DFT results

epsilon-Cu3Sn (No. 59) | GGA-PBEsol | volume: 14 Å³/atom [observed: volume 14.05 Å³/atom (diffraction)]
Si (silicon) | GGA-PBEsol | volume: 20 Å³/atom [observed: volume 20.02 Å³/atom (diffraction)]
Cu3Pt (Pm-3m) | PET-OMat-S (machine-learned potential) | volume: 13 Å³/atom
monoclinic Ca6Ge2SO (No. 12) | LDA | volume: 23 Å³/atom
cubic Cu3TaSe4 (copper tantalum selenide) (No. 215) | GGA-PBE | volume: 24 Å³/atom
SrH2 (Fm-3m) | PBE+D3(BJ) | volume: 16 Å³/atom [observed: SrH2 (Pnma): volume 14.93 Å³/atom (293 K, diffraction)]
monoclinic InGa2Sb3 (No. 8) | GGA-PBE | volume: 32 Å³/atom
Ta3Ge2Si4 (C2) | GGA-PBE | volume: 15 Å³/atom
SnGeSi22 (P1) | RPBE | volume: 21 Å³/atom
CdZn4Te5 (Cm) | GGA-PBEsol | volume: 29 Å³/atom
monoclinic SnSi2O6 (No. 5) | SevenNet-0 (machine-learned potential) | volume: 15 Å³/atom
trigonal PdTeSe (No. 156) | GGA-PBE | volume: 23 Å³/atom
trigonal ordered Mg0.25Cd0.25Zn0.5O (No. 156) | GGA-PBEsol | volume: 13 Å³/atom
triclinic YInGeSiO7 (No. 1) | SevenNet-0 (machine-learned potential) | volume: 13 Å³/atom
orthorhombic ordered Hf0.5Zr0.5O2 (No. 59) | GGA-PBE | volume: 11 Å³/atom
tetragonal SiO2 (silica) (No. 82) | GGA-PBE | volume: 17 Å³/atom [observed: SiO2 (P3221): volume 12.55 Å³/atom (diffraction)]
MgCdI4 (P21/m) | revPBE+D3 | volume: 40 Å³/atom
AlAs (aluminum arsenide) | GGA-PBE | volume: 24 Å³/atom [observed: volume 22.67 Å³/atom (diffraction)]
γ-TiCu (No. 129) | GGA-PBE | volume: 14 Å³/atom [observed: volume 14.22 Å³/atom (diffraction)]
rhombohedral VTiCN (No. 160) | MACE-MPA-0 (machine-learned potential) | volume: 9 Å³/atom
tetragonal RuNiSi4 (No. 123) | PET-OMAD-S (machine-learned potential) | volume: 14 Å³/atom
orthorhombic YAl2N3 (No. 36) | PET-OMat-S (machine-learned potential) | volume: 13 Å³/atom
orthorhombic CuAg2TaS2Te2 (No. 35) | PET-OMat-S (machine-learned potential) | volume: 28 Å³/atom
hexagonal Y2In (No. 194) | PET-OMat-S (machine-learned potential) | volume: 28 Å³/atom [observed: volume 28.26 Å³/atom (diffraction)]
monoclinic InGaAlN3 (No. 4) | rev-vdW-DF2 | volume: 13 Å³/atom
K4ZnAs2 (R-3m) | GGA-PBEsol | volume: 36 Å³/atom [observed: volume 36.67 Å³/atom (293 K, diffraction)]
hexagonal AgCuAl2 (No. 187) | GGA-PBEsol | volume: 15 Å³/atom
monoclinic ordered Ga0.5Al1.5O3 (No. 8) | MACE-MPA-0 (machine-learned potential) | volume: 10 Å³/atom
W2SeS3 (Cm) | PET-OMat-S+D3(BJ) (machine-learned potential) | volume: 18 Å³/atom
monoclinic ordered Cs0.5Rb0.5H2PO4 (No. 6) | MACE-MPA-0 (machine-learned potential) | volume: 15 Å³/atom
tetragonal ordered Mg0.75Zn0.25O (No. 123) | SevenNet-l3i5 (machine-learned potential) | volume: 10 Å³/atom
tetragonal ordered Sr0.5Ca1.5HfSnO6 (No. 81) | GGA-PBEsol | volume: 13 Å³/atom